First-principles data

compound	space group	case	lab value	method	remark	result
Hg3Co3B4O12	R3	-	-	PBE+U	-	largest spin moment on one atom 2.720 μB
CuSnO2	P4/nmm	-	-	PBE+D3(BJ)	-	volume 14.4 Å³ per atom
gamma-In2S3	P-3m1	+2% biaxial strain in the (0001) plane, other dimensions held	In2S3 (γ, P-3m1): optical gap 1.88 eV (300 K, As-doped, absorption)	HSE06@PBE	-	calculated band gap 1.28 eV
ZrNbN2	Imma	+1% uniaxial strain along [100]	-	r²SCAN	-	longest distance from Nb to its first shell of neighbours 2.255 Å; mean transverse strain -0.301 %
ordered Sn0.125Si0.875	I-42m	-	-	GFN1-xTB (tight binding)	-	shear modulus (Hill average) 41.75 GPa; Young's modulus (Hill average) 107.8 GPa; elastic constant C11 126.7 GPa; elastic constant C12 65.88 GPa; elastic constant C13 65.95 GPa; elastic constant C33 124.8 GPa
ZnTeO4	F-43m	-	-	BLYP	-	mean electron mass 0.28 electron masses
HfNbNi6	P-6m2	on the lattice of HfZrNi6	-	PBE	-	density of states within about 0.2 eV of the Fermi level 0.631 states/eV per atom
rock-salt cerium monoxide	-	-	-	PBE	-	mean Fermi velocity 1.316 10⁵ m/s
SiO2 (silicon dioxide)	C2221	+3% uniaxial strain along [001], other dimensions held	unstrained SiO2 (P42/mnm): optical gap 8.75 eV (single crystal, 290 K, optical absorption threshold)	r²SCAN	-	calculated smallest direct gap 6.250 eV
Ag2PbAsI	P3m1	-	-	HSE06@PBE	-	calculated smallest direct gap 1.232 eV
B4NAsSb2	R3m	-	-	r²SCAN	-	density of states within about 0.2 eV of the Fermi level 0.082 states/eV per atom
ThSb2	P4/nmm	-	-	PBEsol	-	bulk modulus 81 GPa
rhombohedral perovskite lanthanum aluminum oxide	-	-	electronic permittivity 4.51 (perovskite, single crystal, FTIR reflectivity with factorized TO-LO fit), refractive index 2 (at 1240 nm, spectroscopic ellipsometry)	LDA	-	lowest optical phonon at the zone centre (negative if imaginary) 27.15 cm⁻¹; mean electronic relative permittivity 4.741; long-wavelength refractive index (mean over directions) 2.177; birefringence (extraordinary less ordinary index) -0.015
W2CoNiSi8	P2/m	-	-	PET-OMat-S (machine-learned potential)	-	bulk modulus 166 GPa
CoNbS4	-	atomically thin sheet, +1.5% uniaxial strain along a shortest lattice vector, other dimensions held	-	PBE	doubtful: the gap is so narrow that the bands may be crossed or inverted	calculated band gap 0.07 eV
wurtzite cadmium(II) sulfide	-	-	volume 25.12 Å³/atom (diffraction)	PBE	-	volume 26.1 Å³ per atom